formula	symmetry	measured	theory	result
Cd₂B₂O₅	#2	-	r2SCAN meta-GGA	lattice thermal conductivity κa at 300 K from r2SCAN BTE calculations 2.77 W/mK; BTE-calculated b-direction phonon thermal conductivity κph at 300 K in r2SCAN 2.32 W/mK; κph ∥ c (300 K, BTE, r2SCAN) 2.19 W/mK; r2SCAN BTE mean free path Λ50 at 50% thermal conductivity accumulation at 300 K 16.1 nm; isotropic average of the lattice thermal conductivity tensor at 300 K without isotopic disorder (phonon Boltzmann equation, r2SCAN meta-GGA) 2.45 W/mK; four-phonon contribution to the total scattering rate of heat-carrying phonons at 300 K (BTE, r2SCAN) 21.0 %
BaY₂O₄	#62	thermal conductivity = 3.9 W/(m K) (polycrystal, 88% dense, 298 K, laser flash with Neumann-Kopp heat capacity)	r2SCAN meta-GGA	lattice thermal conductivity κa at 300 K from r2SCAN BTE calculations 3.97 W/mK; BTE-calculated b-direction phonon thermal conductivity κph at 300 K in r2SCAN 8.62 W/mK; κph ∥ c (300 K, BTE, r2SCAN) 3.38 W/mK; r2SCAN BTE mean free path Λ50 at 50% thermal conductivity accumulation at 300 K 31.2 nm; isotropic average of the lattice thermal conductivity tensor at 300 K without isotopic disorder (phonon Boltzmann equation, r2SCAN meta-GGA) 5.34 W/mK; four-phonon contribution to the total scattering rate of heat-carrying phonons at 300 K (BTE, r2SCAN) 5.0 %
Zn₂Si₂AsP₃	#5	-	r2SCAN meta-GGA	lattice thermal conductivity κa at 300 K from r2SCAN BTE calculations 23.59 W/mK; BTE-calculated b-direction phonon thermal conductivity κph at 300 K in r2SCAN 20.80 W/mK; κph ∥ c (300 K, BTE, r2SCAN) 24.66 W/mK; r2SCAN BTE mean free path Λ50 at 50% thermal conductivity accumulation at 300 K 435.9 nm; isotropic average of the lattice thermal conductivity tensor at 300 K without isotopic disorder (phonon Boltzmann equation, r2SCAN meta-GGA) 23.92 W/mK; four-phonon contribution to the total scattering rate of heat-carrying phonons at 300 K (BTE, r2SCAN) 5.0 %
PdSi64	P-43m	-	r2SCAN meta-GGA	lattice thermal conductivity κa at 300 K from r2SCAN BTE calculations 7.67 W/mK; BTE-calculated b-direction phonon thermal conductivity κph at 300 K in r2SCAN 7.67 W/mK; κph ∥ c (300 K, BTE, r2SCAN) 7.67 W/mK; r2SCAN BTE mean free path Λ50 at 50% thermal conductivity accumulation at 300 K 11.1 nm; isotropic average of the lattice thermal conductivity tensor at 300 K without isotopic disorder (phonon Boltzmann equation, r2SCAN meta-GGA) 7.83 W/mK; four-phonon contribution to the total scattering rate of heat-carrying phonons at 300 K (BTE, r2SCAN) 7.1 %
Ba₃ZrF₁₀	#63	-	r2SCAN meta-GGA	lattice thermal conductivity κa at 300 K from r2SCAN BTE calculations 0.85 W/mK; BTE-calculated b-direction phonon thermal conductivity κph at 300 K in r2SCAN 0.65 W/mK; κph ∥ c (300 K, BTE, r2SCAN) 1.18 W/mK; r2SCAN BTE mean free path Λ50 at 50% thermal conductivity accumulation at 300 K 1.4 nm; isotropic average of the lattice thermal conductivity tensor at 300 K without isotopic disorder (phonon Boltzmann equation, r2SCAN meta-GGA) 0.89 W/mK; four-phonon contribution to the total scattering rate of heat-carrying phonons at 300 K (BTE, r2SCAN) 23.1 %
AgGaTeSe	#9	-	r2SCAN+rVV10	lattice thermal conductivity κa at 300 K from r2SCAN BTE calculations 0.98 W/mK; BTE-calculated b-direction phonon thermal conductivity κph at 300 K in r2SCAN 0.92 W/mK; κph ∥ c (300 K, BTE, r2SCAN) 0.98 W/mK; r2SCAN BTE mean free path Λ50 at 50% thermal conductivity accumulation at 300 K 14.8 nm; isotropic average of the lattice thermal conductivity tensor at 300 K without isotopic disorder (phonon Boltzmann equation, r2SCAN meta-GGA) 0.95 W/mK; four-phonon contribution to the total scattering rate of heat-carrying phonons at 300 K (BTE, r2SCAN) 25.3 %
ZrSnTe₄	#36	-	r2SCAN+rVV10	lattice thermal conductivity κa at 300 K from r2SCAN BTE calculations 5.93 W/mK; BTE-calculated b-direction phonon thermal conductivity κph at 300 K in r2SCAN 0.82 W/mK; κph ∥ c (300 K, BTE, r2SCAN) 2.00 W/mK; r2SCAN BTE mean free path Λ50 at 50% thermal conductivity accumulation at 300 K 45.9 nm; isotropic average of the lattice thermal conductivity tensor at 300 K without isotopic disorder (phonon Boltzmann equation, r2SCAN meta-GGA) 2.96 W/mK; four-phonon contribution to the total scattering rate of heat-carrying phonons at 300 K (BTE, r2SCAN) 6.0 %
Cu₂Ga₂Te₃Se	#5	-	r2SCAN+rVV10	lattice thermal conductivity κa at 300 K from r2SCAN BTE calculations 10.22 W/mK; BTE-calculated b-direction phonon thermal conductivity κph at 300 K in r2SCAN 9.74 W/mK; κph ∥ c (300 K, BTE, r2SCAN) 9.81 W/mK; r2SCAN BTE mean free path Λ50 at 50% thermal conductivity accumulation at 300 K 153.9 nm; isotropic average of the lattice thermal conductivity tensor at 300 K without isotopic disorder (phonon Boltzmann equation, r2SCAN meta-GGA) 10.13 W/mK; 4-phonon to total scattering rate ratio τ_4ph⁻¹/τ_tot⁻¹ for heat-carrying modes at 300 K (r2SCAN with dispersion correction) 14 %